- MgAgSb (F-43m): hybrid DFT (HSE06) calculated band-gap energy 0.9 eV; vs measured: MgAgSb (I-4c2): band gap 0.16 eV (estimate from experiment)